Computed values

| compound | space group | case | measured | method | remark | result |
|---|---|---|---|---|---|---|
| Ag₂CoSnO₄ | C2/m | FM ordering | - | PW91+U | - | largest local spin magnetic moment μ_spin 2.727 μ_B |
| Mg₂LaNi₉ | R3̄m | - | - | PBE | - | total magnetic moment per atom 0.2 Bohr magnetons per atom |
| TaGe₂Sb | R3m | - | - | PBE | - | formation enthalpy 0.3 eV/atom |
| BaLaCo₂O₆ | P4/mmm | FM ordering | - | PBE | doubtful: it includes the strain energy of another functional's geometry | formation enthalpy -2.0 eV/atom |
| Cu3Ti-type Cu₃Sn | - | (001) plane strained biaxially by +2.4% | - | PBEsol | - | DOS within ~0.2 eV of EF 0.252 states/eV per atom; direction-averaged in-plane stress σip (positive for tension) 3.165 GPa |
| ordered Ga₀.₄Al₀.₆Sb₀.₈As₀.₂ | Imm2 | - | - | MACE-MPA-0 (machine-learned potential) | - | Hill shear modulus 26.23 GPa; E_VRH 67.72 GPa; Poisson's ratio (Voigt–Reuss–Hill average) 0.291; Vickers hardness predicted by an empirical model 3.961 GPa; longitudinal acoustic velocity (polycrystalline average) 4.406 km/s; aggregate shear-wave velocity VS 2.393 km/s |
| ordered Cd₀.₅Zn₀.₅O | P3m1 | - | - | PBEsol+D3 | doubtful: it includes the strain energy of another functional's geometry | formation enthalpy -1.3 eV/atom |
| NaCuNb₂O₆ | R3 | - | - | AM05 | doubtful | direction-averaged hole mass mh (harmonic mean) 3.637 mₑ |
| Li₂FeMn₃O₈ | R3m | - | - | PBEsol | - | total magnetic moment per atom 0.3 Bohr magnetons per atom |
| β-MgCl2 | P-3m1 | - | - | r2SCAN+D3(BJ) | - | average electron effective mass 0.38 mₑ |
| Pb6S5Se | C2/m | -3% biaxial strain in the (100) plane | - | PBEsol | - | lattice parameter along the a axis 13.52 Å; lattice parameter b 5.758 Å; lattice constant c 8.147 Å; mass density 8.139 g/cc; mean NN distance 2.880 Å; shortest center-to-vertex distance in the S coordination polyhedron 2.879 Å |
| Fe₂IrPd | P4/mmm | - | - | MACE-MPA-0 (machine-learned potential) | not the ground state | formation enthalpy 0.0 eV/atom |
| CdHgZnS₃ | P3m1 | - | - | PBE0 | - | computed direct band gap 2.032 eV |
| ordered TiCl₁.₅Br₁.₅ | Pm | - | - | r2SCAN | doubtful: it includes the strain energy of another functional's geometry | formation enthalpy -1.7 eV/atom |
| Cd6S3Se2Te | P4/mmm | on the lattice of Sn6S3Se2Te | - | PBE | doubtful | DOS within ~0.4 eV of EF 0.230 states/eV per atom |
| TiTaSi2 | R-3m | +2% biaxial strain in the (0001) plane | - | PBE | - | computed energy gap 0.0 eV |
| ordered Hf₀.₅Ti₀.₅PtS₄ | C2/m | lattice parameters set to HfTiSn₂S₈ values | - | PBE | - | average electron effective mass 0.49 mₑ |
| Ni₉GaAl₂ | P4/mmm | ε = +3% along [100], all other strain components zero | - | LDA | - | mean NN distance 2.465 Å; shortest center-to-vertex distance in the Ga coordination polyhedron 2.466 Å; distance from gallium to the furthest atom in its first coordination sphere 2.505 Å |
| FeBC | P6₃mc | - | - | PBE | - | formation enthalpy 0.1 eV/atom |
| LiMg₆InO₈ | P4/mmm | (110) plane strained biaxially by +1.5% | - | PBE | doubtful | direction-averaged hole mass mh (harmonic mean) 1.481 mₑ |
| Ga₃As₂Sb | Pm | - | - | MACE-MPA-0+D3(BJ) (machine-learned potential) | - | Hill shear modulus 29.44 GPa; E_VRH 76.20 GPa; Poisson's ratio (Voigt–Reuss–Hill average) 0.294; Vickers hardness predicted by an empirical model 4.445 GPa; longitudinal acoustic velocity (polycrystalline average) 4.326 km/s; aggregate shear-wave velocity VS 2.336 km/s |
| ordered MoS₀.₅Se₁.₅ | - | free-standing 2D crystal, -1% in-plane uniaxial strain perpendicular to the shortest lattice vector | - | r2SCAN | doubtful | electron affinity χ 3.7 eV |
| HfZrTi2O8 | Pm | - | - | PBEsol | - | V/N 18 A^3/atom |
| SrSe₂ | I4/mcm | lattice parameters set to SrS₂ values | - | PBEsol | - | mean NN distance 2.585 Å; average distance from the Se site to its first coordination shell 2.371 Å |
| ordered ZnTe₀.₅S₀.₅ | P4̄m2 | - | - | AM05 | - | formation enthalpy -0.5 eV/atom |
| Ta₂Nb₃VN₆ | P3m1 | - | - | PET-MAD-S 1.6 (machine-learned potential) | without LO-TO splitting | highest phonon wavenumber at q = 0 (without LO–TO splitting) 804 cm⁻¹ |
| Au9Ag2CuIn3 | P3m1 | - | - | MACE-MPA-0 (machine-learned potential) | - | V/N 21 A^3/atom |
| ZrAl3-type MnPd₃ | - | spins antiparallel between neighbouring (110) planes | MnPd3 (I4/mmm): volume 14.83 Å³/atom (diffraction) | PBE | - | V/N 15 A^3/atom |
| Fe₃SO₆ | R3 | at p = 10 GPa | - | r2SCAN | - | DOS within ~0.2 eV of EF 0.549 states/eV per atom; DOS spin polarization near EF -64.31 %; largest local spin magnetic moment μ_spin 3.845 μ_B |
| BaPbHf₂O₆ | P4/mmm | - | - | MACE-MPA-0 (machine-learned potential) | - | formation enthalpy -3.1 eV/atom |
| Ti₃MoAl₈ | Imm2 | (001) plane strained biaxially by -1.5% | - | MACE-MPA-0 (machine-learned potential) | - | V/N 15 A^3/atom |
| SnCoO₂ | Pmmm | - | - | RPBE | - | total magnetic moment per atom 0.0 Bohr magnetons per atom |